DFT results

| crystal | space group | system | functional | remark | computed band gap [eV] | expt. |
|---|---|---|---|---|---|---|
| pyrite-type ZnSe2 | - | - | HSE06 | - | 1.7 | - |
| orthorhombic CdInCrS4 | Imma | - | HSE06 | - | 2.4 | - |
| monoclinic ZnRuO4 | P2/c | - | HSE06 | - | 1.2 | - |
| triclinic Y2MoO3(SeO3)3 | P-1 | - | HSE06 | - | 4.2 | - |
| rhombohedral Ba3Ru2O9 | R-3m | - | r²SCAN+U | - | 0.0 | - |
| LuBi15Zr16O56 | R-3m | - | HSE06 | - | 4.0 | - |
| orthorhombic YAlO3 | Pnma | - | evGW0 | - | 8.7 | - |
| SrTa2Sb2O9 | Fmm2 | - | r²SCAN | - | 2.4 | - |
| monoclinic Mg6SeS5 | C2/m | - | G0W0 with spin-orbit coupling | - | 4.4 | - |
| monoclinic Li3Ca2SbO6 | C2/m | - | HSE06 | - | 5.1 | - |
| rhombohedral CoMo17N36 | R3m | - | HSE06 | - | 0.0 | - |
| tetragonal BiSnO2Cl | I4mm | - | HSE06 | - | 2.5 | - |
| orthorhombic HfTeSe4 | Cmc21 | - | HSE06 | - | 0.7 | - |
| orthorhombic Er3O2F5 | Pnma | - | HSE06 | 4f levels left out | 7.6 | - |
| Sr7SnW16O48 | Cm | - | r²SCAN+U | - | 1.8 | - |
| ErCu2ScTe4 | P3m1 | - | HSE06 | 4f levels left out | 0.9 | - |
| AgGaTe2 | I-42d | - | HSE06+D3 | - | 1.4 | band gap = 1.32 eV |
| Zr3BeP2 | Pnma | - | r²SCAN+rVV10 | - | 0.0 | - |
| tetragonal Ag16CdZn7Si8Se32 | I-4 | - | r²SCANh | - | 2.0 | - |
| beta-PbO | Pbcm | - | HSE06 | - | 3.0 | band gap = 2.7 eV (at an unstated temperature) |
| ilmenite-type NaBiO3 | - | - | HSE06 | - | 2.7 | band gap = 2.62 eV |
| scheelite-type CaMoO4 | I41/a | start: r²SCAN | GW (G0W0 from r²SCAN) | - | 5.7 | band gap = 3.79 eV (tetragonal scheelite, powder, UV-vis diffuse reflectance) |
| hexagonal CsMo3Se3 | P63/m | - | HSE06 | - | 0.0 | - |
| monoclinic ScIn3N4 | Cm | - | HSE06 | - | 1.7 | - |
| monoclinic ScSbS3 | P21/m | - | HSE06 | - | 1.3 | - |
| monoclinic NbO2 | P21/c | - | DD-r²SCANH with spin-orbit coupling | - | 1.0 | NbO2 (I41/a): band gap = 0.88 eV |
| orthorhombic La4PtSe3 | Cmmm | - | r²SCAN+rVV10 | - | 0.0 | - |
| monoclinic Rb2Ge2S5 | C2/c | - | r²SCAN+rVV10 | - | 2.9 | - |
| CsI2 | I4/mmm | - | G0W0 with spin-orbit coupling | - | 2.9 | - |
| tetragonal Zn5TeSe4 | I-4 | - | LDA | - | 1.2 | - |
| hexagonal YRh5 | P6/mmm | - | r²SCAN | - | 0.0 | band gap = 0 eV (a metal, no gap) |
| monoclinic In24IrAs7Se24 | Cm | - | r²SCAN+rVV10 | - | 0.7 | - |